First-principles data

At the LDA level, a tin substitutional on zinc (site 2 of 2) in 4H-ZnS (substitution level 1/16) shows a calculated largest energy gap near the Fermi level of 0.565 eV and a calculated occupied-unoccupied gap of 0.565 eV. Measurements on undoped ZnS (4H, P63mc) find a band gap of 3.85 eV.

According to TM, MgMoSe4 (No. 13) has a calculated energy gap of 0.00 eV.

At the PBEsol level, a palladium substitutional on nickel (site 3 of 3) in CoNi4O8 (No. 12) (substitution level 1/8) (remark: doubtful: the cell isn't fully relaxed) shows a density of states within about 0.4 eV of the Fermi energy of 0.570 states/eV per atom, a spin polarization P close to the Fermi level of -23.96 %, a total magnetic moment per cell of 1.465 Bohr magnetons and a maximum local spin moment of 1.159 Bohr magnetons.

According to r2SCAN+rVV10, a sheet of VSe2 (No. 160) (3 layers thick) has a maximum local spin moment of 1.123 Bohr magnetons.

According to PBEsol, TiIrGe(0 0 1) (No. 62) (7.3-Å-thick slab) has a density of states within about 0.2 eV of the Fermi energy of 0.837 states/eV per atom.

At the PBEsol level, a neutral Cs interstitial in anti-CdCl2-type Cs2O (R-3m) (36-atom cell) shows a calculated largest energy gap near the Fermi level of 0.952 eV and a calculated occupied-unoccupied gap of 0.000 eV. When undoped Cs2O (R-3m) is measured, the band gap is 1.65 eV (powder, 4.2 K, optical absorption).

According to rVV10, a chromium substitutional on sulfur in GaS (No. 166) (12.5% Cr substitution) has an a of 3.661 Å, a c of 22.21 Å, an average distance from the impurity site to the 3 nearest atoms of 2.680 Å and a volumetric strain based on volume per atom of -4.364 %.

At the PBEsol level, a neutral He interstitial in Pd2AgSn (P4/mmm) (32-atom cell) shows a density of states within about 0.4 eV of the Fermi energy of 0.450 states/eV per atom.

According to r2SCAN+rVV10, a phosphorus substitutional on bismuth (3-fold site) in laitakarite (Bi4Se3) (substitution level 1/16) has an a of 4.234 Å, a c of 40.74 Å, an average distance from the impurity site to the 3 nearest atoms of 2.686 Å and a volumetric strain based on volume per atom of -1.545 %.

According to HSE06, a neutral aluminum monovacancy (site 2 of 2) in PdAl3 (No. 62) (supercell size: 32 atoms) has a density of states within about 0.4 eV of the Fermi energy of 0.261 states/eV per atom.

According to HSE06+D3, a sheet of ordered PtS0.75Se1.25 (No. 8) (layer number N = 1) (remark: doubtful) has an electron affinity χ of 3.95 eV.

At the r2SCAN level, a neutral As vacancy (site 2 of 4) in Ga5AlAs4Sb2 (Pmm2) (24-atom cell) shows a mean outward displacement of first-shell atoms from the defect site of -0.153 Å and a largest host-atom relaxation distance of 1.033 Å.